DFT results

Calculations on BiAl(BO3)2 (R-3) with r2SCAN meta-GGA yield a net magnetization of 0.0 μB/atom.
With r2SCAN meta-GGA, we obtain for Rb2Ba(CO3)2 (R-3m) a net magnetization of 0.0 μB/atom.
Calculations on orthorhombic ScFe2Si2 (#57) with r2SCAN meta-GGA yield an E_form of -0.6 eV atom⁻¹.
With r2SCAN meta-GGA, we obtain for NdCu4Ag (F-43m) a K0 of 112 GPa.
Calculations on tetragonal Ag2ZnGeTe4 (#82) (start: r²SCAN) with GW (G0W0@r2SCAN) yield a calculated band-gap energy of 0.9 eV.
Calculations on the sodalite-type Ca4Al6O13 (110) surface with r2SCAN meta-GGA yield a surface formation energy of 1.3 J m⁻².
With Meep, on r2SCAN with the gap of HSE06, we obtain for alpha-LiFeO2-type LiInO2 an extinction ratio of the wire-grid polariser at a wavelength of 193 nm of 12.9 dB and a transmission of the wire grid at 193 nm of 49 %.
Calculations on tetragonal ordered AlSb0.5As0.5 (#122) with r2SCAN+rVV10 yield a LTC in the direction of easiest heat flow at room temperature from the phonon Boltzmann equation at the r2SCAN level of 42.71 W/m-K.
Calculations on the tetragonal Cu6CdFe2Sn3S12 (106) surface (#82) with r2SCAN meta-GGA (remark: may be polar) yield a surface formation energy of 0.5 J m⁻².
When Al4SiC4 (P63mc) is measured, the bulk modulus is 182 GPa (powder, 295 K, energy-dispersive synchrotron X-ray diffraction to 6 GPa). Calculations on hexagonal Al4SiC4 (#186) with r2SCAN, Reuss's bound at 300 K yield a r2SCAN Reuss-averaged bulk modulus at room temperature of 173.7 GPa.
With r2SCAN+rVV10, we obtain for tetragonal Li2BeI4 (#121) an E_form of -1.0 eV atom⁻¹.
With r2SCAN meta-GGA, we obtain for cubic FeIr7 (#225) a largest atom-resolved magnetic moment of 3.39 μ_B, a μ0M of 0.00 T, an abs((N_↑ − N_↓)/(N_↑ + N_↓)) at EF of 0.00 % and an energy gain of the FM state over the most stable alternative spin configuration of -100 meV per magnetic atom.
Calculations on Mn3Ga2O8 (C2/m) (start: r²SCAN) with spin-polarised G0W0@r2SCAN (with PBEsol+U's spin-orbit coupling added) yield a r2SCAN+G0W0 band gap with SOC of 2.67 eV, a splitting between majority- and minority-spin CBMs in r²SCAN-based G0W0 with spin-orbit interaction of 0.00 eV and an energy of the lowest unoccupied d level above the conduction band minimum (G0W0 on r2SCAN, with SOC) of 0.00 eV.
With r2SCAN, with independent particles, we obtain for tetragonal HfAu (#123) a film extinction coefficient at 365 nm of 1.46 and an index of refraction of the film at 365 nm of 2.40.
Calculations on tetragonal CaMgAl3 (#119) with r2SCAN meta-GGA yield an E_form of -0.2 eV atom⁻¹.
With AMSET without the carriers' screening of phonons (r2SCAN's bands fitted to HSE06's, with spin-orbit coupling), we obtain for β-GaO(OH) (#31) a relative contribution of polar optical phonons to electron scattering in the pure crystal at 600 K of 92 %, an AMSET n-type PF_best/PF_worst at 600 K and the optimal doping for the best axis of 1.2, a (S²σ)_max along the best-performing axis (n-type, T = 600 K, AMSET) of 1.9 μW/(cm K²), an electron conductivity σn at 600 K (10¹⁹ electrons/cm³, AMSET) of 34 S/cm and an AMSET carrier mobility at an n-type doping level of 10¹⁹ cm⁻³ and T = 600 K of 21 cm2/V·s.
With HSE06 hybrid DFT, we obtain for In5SnSb3Te (P1) a calculated Eg (direct) of 0.20 eV.
Calculations on monoclinic MgFeSi2O6 (#15) with harmonic phonons in HSE06 (with PBEsol+U's Born charges) yield a maximum HSE06 phonon frequency at Γ (no NAC) of 1059 1/cm, a largest imaginary phonon frequency (HSE06, given as negative, 0 if none) of -26 1/cm, a minimum Γ-point optical mode frequency with the HSE06 hybrid functional (imaginary modes negative) of 112 1/cm, a wavenumber of the softest cell-doubling phonon with the HSE06 hybrid functional (negative when imaginary) of -26 1/cm and a phonon ω_max (HSE06) of 1150 1/cm.
Calculations on hexagonal NaNbO2 (#194) with r2SCANh yield an E_form of -2.5 eV atom⁻¹.
Calculations on rhombohedral Y6TeO12 (#148) with perturbation theory (r2SCAN) yield a high-frequency dielectric constant ε∞ used in the AMSET calculation of 3.9.
With anisotropic Eliashberg theory in r2SCAN, we obtain for Zr2Ni2Pd (Immm) (spin-orbit: if heavy) an anisotropic Eliashberg Tc (r2SCAN, with any spin-orbit correction) of 3.6 K.
Calculations on monoclinic Mg3SeS2 (#9) with HSE06 hybrid DFT yield a BTE-calculated κ_latt in the direction of easiest heat flow at room temperature (DFT-HSE06) of 14.26 W/m-K.
With Boltzmann equation in r2SCAN, with Ba's mass set to 24, we obtain for monoclinic BaW2O6 (#12) (temperature: 300, mass of: Ba, mass: 24.0) a relative coherence contribution to the lattice thermal conductivity at room temperature (BTE, r2SCAN, one element's mass changed) of 3.39 %, a four-phonon contribution to the total scattering rate of heat-carrying phonons at room temperature with one element's mass modified (BTE, r2SCAN) of 5.7 %, a phonon MFP at 50% κL accumulation at room temperature from the r2SCAN BTE with the atomic mass of one element modified of 26.9 nm, a lattice thermal conductivity along the a axis at room temperature from the Boltzmann transport equation in r2SCAN with the atomic mass of one element changed of 7.76 W/m-K, a b-direction κph at room temperature from the Peierls–Boltzmann equation at the r²SCAN level, with one element assigned a different atomic mass of 7.16 W/m-K and a κL along c at room temperature (r2SCAN BTE, mass of one atomic species changed) of 3.47 W/m-K.
With r2SCAN meta-GGA, we obtain for monoclinic Y3IrGa3 (#12) an average interband ε2 from 800 to 2500 nm of 31.6, a mean absorption cross section per unit volume of a small sphere in water at wavelengths from 700 to 1350 nm of 6.2 μm² per μm³ and a mean absorption cross section per unit volume of a small sphere in water at wavelengths from 400 to 700 nm of 18.0 μm² per μm³.